Benchmark for C4H10N2O4 (Pccn)

Volume: calculated: rVV10 8.463 Å³/atom; r²SCAN+D3(BJ) 8.314 Å³/atom; r²SCAN+D3(BJ)-ATM 8.37 Å³/atom; PET-MAD-S 1.6+D3(BJ) (machine-learned potential) 8.368 Å³/atom | expt.: 8.60 Å³/atom (293 K, diffraction)